| Formula | Space group | System | Method | Remark | Result | experiment |
|---|---|---|---|---|---|---|
| FeNiSb | No. 189 | - | BEEF-vdW | not the ground state | volume 15 Å3/atom | - |
| Hf4Pt2In5 | P2/m | -2.25% biaxial strain in the (001) plane | DFT-r2SCAN | - | a-axis length 7.386 angstrom; cell length b 3.231 angstrom; cell parameter along the c axis 9.474 angstrom; volumetric mass density 12.36 g/cm3; average nearest-neighbour interatomic distance 2.801 angstrom; shortest center-to-vertex distance in the In coordination polyhedron 2.847 angstrom | - |
| Mo3B2 | No. 127 | - | PET-MAD-S 1.6 (machine-learned potential) | - | E_f -0.4 eV/atom | - |
| Pb2HfNbO6 | I4/mmm | - | DFT-r2SCAN | - | DOS near E_F (about ±0.4 eV) 0.386 states/eV per atom | - |
| Au8AgPb2 | No. 12 | - | DFT-PBEsol | - | average nearest-neighbor distance at the 12-coordinate Pb site 3.264 angstrom | - |
| O | No. 92 | under an applied pressure of 2 GPa | PBEsol+D3 | - | magnetic moment 1.0 μ_B/atom | - |
| CdI2-type SiS2 | - | sheared by +2.25% between the [0001] and [11-20] axes | HSE06+D3 | - | theoretical bandgap energy 2.2 eV | - |
| B2 TiRu | Pm-3m | - | DFT-PBEsol | doubtful: two programs disagree under PBEsol | refractive index n (λ = 589 nm) 5.686; extinction coefficient κ (λ = 193 nm) 2.870 | - |
| Ag2Sn2Te3 | No. 14 | - | DFT-r2SCAN | - | DOS near E_F (about ±0.4 eV) 0.218 states/eV per atom | - |
| C5FeO5 | No. 15 | under an applied pressure of 2 GPa | LDA+U | - | conduction-band effective mass 3.38 m_0 | - |
| InGaAl5P7 | No. 160 | (0001) biaxial strain, ε = +1% | DFT-r2SCAN | - | theoretical direct band gap 1.801 eV | - |
| LaPdInGa2 | No. 44 | - | BEEF-vdW | - | volume 23 Å3/atom | - |
| Mg2ScIn3 | No. 65 | - | SG4 | - | E_f -0.3 eV/atom | - |
| V5AuC2 | Immm | - | DFT-r2SCAN | - | volume 12 Å3/atom | - |
| CH6N4O4 | No. 14 | under an applied pressure of 4 GPa | r2SCAN+D3(BJ) | - | volume 8 Å3/atom | CH6N4O4 (P21/c) at ambient pressure: volume = 9.09 Å³/atom (296 K, diffraction) |
| K3MnCl5 | No. 140 | - | DFT-PBEsol | without LO-TO splitting | highest Γ-point phonon frequency 323 cm-1 | - |
| Ni3Ag6In2 | C2/m | - | HSE12s+SOC | - | DOS near E_F (about ±0.4 eV) 0.325 states/eV per atom | - |
| IrPt3 | Pm-3m | - | WC | doubtful | DOS near E_F (about ±0.2 eV) 1.593 states/eV per atom; avg. Fermi velocity v_F 3.203 10⁵ m/s | - |
| ordered HgGe0.5Si0.5P2 | No. 82 | - | DFT-PBEsol | - | conduction-band effective mass 0.06 m_0 | - |
| Ga2SeS | Cm | -1% uniaxial strain along [100] | HSE06+D3 | - | theoretical direct band gap 2.671 eV; total energy per atom referenced to zero strain 0.512 meV/atom; σ_uniaxial (tensile > 0) -0.707 GPa | - |
| TiCo5 | No. 8 | (010) biaxial strain, ε = +0.75% | DFT-r2SCAN | doubtful: a reported test of magnetic order or of stability may not show what is said of it | magnetic moment 1.1 μ_B/atom | - |
| TiPt2Se3Te3 | No. 157 | - | r2SCAN+D3(BJ) | - | volume 25 Å3/atom | - |
| ordered W0.75Mo0.25O3 | No. 107 | under an applied pressure of 12 GPa | evGW@r2SCAN | - | theoretical direct band gap 1.509 eV | - |
| Y3ScO6 | No. 148 | - | DFT-HSE06 | - | theoretical direct band gap 6.202 eV | - |